Calculated properties

Compound; Symmetry; System; Method; Remark; Result; measured
tetragonal Nb5Ta2; No. 139; -; r2SCAN; -; "lattice parameter a 3.303 Å; unit cell dimension c 23.12 Å; density 10.88 g/cm3; mean nearest-neighbour (NN) spacing 2.856 Å"; -
monoclinic Lu2Ac2Te5S; No. 8; biaxial ε∥ = -1.6%, (010) plane; r2SCAN; -; "lattice parameter a 13.74 Å; cell parameter along the b axis 4.352 Å; unit cell dimension c 10.80 Å; density 7.582 g/cm3; mean nearest-neighbour (NN) spacing 2.980 Å; minimum first-shell distance around Te 2.895 Å"; -
monoclinic PtLi2K2O4; No. 12; -; r2SCAN; -; "lattice parameter a 11.77 Å; cell parameter along the b axis 3.254 Å; unit cell dimension c 5.970 Å; density 5.383 g/cm3; mean nearest-neighbour (NN) spacing 2.069 Å; lattice angle β of the conventional cell 108.7 °"; -
monoclinic Hf3Se4Te2; No. 12; biaxial ε∥ = -1.5%, (100) plane; r²SCAN+D3(BJ); -; "lattice parameter a 14.86 Å; cell parameter along the b axis 3.774 Å; unit cell dimension c 9.019 Å; density 7.574 g/cm3; mean nearest-neighbour (NN) spacing 2.704 Å; minimum first-shell distance around Se 2.653 Å"; -
tetragonal GaHg2CuSe4; No. 121; -; r2SCAN; -; "lattice parameter a 5.826 Å; unit cell dimension c 12.00 Å; density 6.934 g/cm3; mean nearest-neighbour (NN) spacing 2.491 Å"; -
orthorhombic thallium oxychloride; No. 59; -; r²SCAN+D3(BJ); -; "lattice parameter a 3.686 Å; cell parameter along the b axis 4.208 Å; unit cell dimension c 8.158 Å; density 6.715 g/cm3; mean nearest-neighbour (NN) spacing 2.346 Å; average nearest-neighbor distance around Tl (CN = 6) 2.385 Å"; -
InAl2GaAsBi3; Pm; at 1 GPa; r2SCAN; -; "lattice parameter a 7.649 Å; cell parameter along the b axis 4.400 Å; unit cell dimension c 7.677 Å; density 6.407 g/cm3; mean nearest-neighbour (NN) spacing 2.622 Å; minimum first-shell distance around As 2.512 Å"; -
tetragonal In2HgSrGe; No. 107; biaxial ε∥ = -2.4%, (110) plane; PBEsol; -; "lattice parameter a 4.726 Å; unit cell dimension c 11.40 Å; density 7.712 g/cm3; mean nearest-neighbour (NN) spacing 2.849 Å; minimum first-shell distance around In 2.817 Å; longest center-to-vertex distance in the In coordination polyhedron 2.856 Å"; -
alpha-aluminum; -; uniaxial strain ε = -2.4% along [111]; r2SCAN; doubtful: the k-mesh, or the interpolation on it, may be too coarse; "lattice parameter a 3.977 Å; density 2.852 g/cm3; mean nearest-neighbour (NN) spacing 2.784 Å; minimum first-shell distance around Al 2.784 Å; longest center-to-vertex distance in the Al coordination polyhedron 2.839 Å; ⟨ε⊥⟩ 0.526 %"; unstrained Al (Fm-3m): a = 4.05 Å, density 2.7 g/cm³ (cast)
cubic ZnSc3C; No. 221; -; r2SCAN; -; "lattice parameter a 4.494 Å; density 3.883 g/cm3; mean nearest-neighbour (NN) spacing 2.433 Å; average nearest-neighbor distance around C (CN = 6) 2.247 Å"; -
orthorhombic In5N2PAs2; No. 44; -; r2SCAN; -; "lattice parameter a 3.952 Å; cell parameter along the b axis 20.18 Å; unit cell dimension c 5.506 Å; density 5.923 g/cm3; mean nearest-neighbour (NN) spacing 2.336 Å; average nearest-neighbor distance around As (CN = 4) 2.599 Å"; -
tetragonal Co8Pd; No. 139; biaxial ε∥ = +3%, (001) plane; r2SCAN; -; "lattice parameter a 7.814 Å; unit cell dimension c 3.413 Å; density 9.210 g/cm3; mean nearest-neighbour (NN) spacing 2.456 Å; minimum first-shell distance around Pd 2.565 Å; longest center-to-vertex distance in the Pd coordination polyhedron 2.636 Å"; -
tetragonal Al3NiCoRu; No. 99; biaxial ε∥ = -2%, (110) plane; r2SCAN; -; "lattice parameter a 2.916 Å; unit cell dimension c 8.340 Å; density 7.022 g/cm3; mean nearest-neighbour (NN) spacing 2.447 Å; minimum first-shell distance around Ni 2.438 Å; longest center-to-vertex distance in the Ni coordination polyhedron 2.916 Å"; -
hydrogen bromide phase III; -; under 0.5 GPa; HSE06+D3; -; "lattice parameter a 6.318 Å; cell parameter along the b axis 5.219 Å; unit cell dimension c 5.490 Å; density 2.969 g/cm3; mean nearest-neighbour (NN) spacing 1.441 Å; minimum first-shell distance around H 1.441 Å"; "HBr (Cmc21): a = 6.12, b = 5.44, c = 5.614 Å (diffraction, on the paper's own axes); HBr (cubic, Fm-3m) at ambient pressure: density 2.78 g/cm³ (100 K)"
rhombohedral Pt2PdSb2; No. 166; uniaxial strain ε = +1% along [1-100]; r2SCAN; -; "lattice parameter a 4.052 Å; unit cell dimension c 21.24 Å; density 12.31 g/cm3; mean nearest-neighbour (NN) spacing 2.655 Å; minimum first-shell distance around Pd 2.786 Å; longest center-to-vertex distance in the Pd coordination polyhedron 2.820 Å"; -
LaNi2In; R-3m; -; r2SCAN; -; "lattice parameter a 4.450 Å; unit cell dimension c 14.09 Å; density 7.652 g/cm3; mean nearest-neighbour (NN) spacing 2.638 Å"; -
monoclinic Pt5Ta; No. 12; -; r2SCAN; -; "lattice parameter a 8.988 Å; cell parameter along the b axis 3.898 Å; unit cell dimension c 5.628 Å; density 20.62 g/cm3; mean nearest-neighbour (NN) spacing 2.741 Å; lattice angle β of the conventional cell 109.2 °"; -
monoclinic WYN3; No. 11; -; r2SCAN; -; "lattice parameter a 5.718 Å; cell parameter along the b axis 3.631 Å; unit cell dimension c 7.922 Å; density 6.681 g/cm3; mean nearest-neighbour (NN) spacing 1.968 Å; lattice angle β of the conventional cell 107.9 °"; -
pyrite-type platinum diarsenide; -; -; r2SCAN; -; "lattice parameter a 6.009 Å; density 10.56 g/cm3; mean nearest-neighbour (NN) spacing 2.447 Å"; a = 5.966 Å (pyrite), density 10.58 g/cm³ (sperrylite, 298 K)
perovskite AlTi3C; -; -; r2SCAN; -; "lattice parameter a 4.171 Å; density 4.180 g/cm3; mean nearest-neighbour (NN) spacing 2.258 Å; average nearest-neighbor distance around Al (CN = 12) 2.949 Å"; a = 4.16 Å (perovskite)
cubic PdRuAs; No. 216; -; r2SCAN; -; "lattice parameter a 5.746 Å; density 9.890 g/cm3; mean nearest-neighbour (NN) spacing 2.488 Å"; -
LaNiAs; P63/mmc; -; PBEsol; -; "lattice parameter a 4.118 Å; unit cell dimension c 8.116 Å; density 7.593 g/cm3; mean nearest-neighbour (NN) spacing 2.627 Å"; -
cubic GaRhVTi; No. 216; -; r2SCAN; -; "lattice parameter a 6.132 Å; density 7.819 g/cm3; mean nearest-neighbour (NN) spacing 2.655 Å; average nearest-neighbor distance around V (CN = 8) 2.655 Å"; -
BaNiO3; P63mc; -1.5% uniaxial strain along [11-20]; PBEsol; -; "lattice parameter a 5.587 Å; unit cell dimension c 4.790 Å; density 6.322 g/cm3; mean nearest-neighbour (NN) spacing 2.045 Å; minimum first-shell distance around Ba 2.760 Å; longest center-to-vertex distance in the Ba coordination polyhedron 3.491 Å"; unstrained BaNiO3 (P63mc): a = 5.631, c = 4.808 Å (diffraction)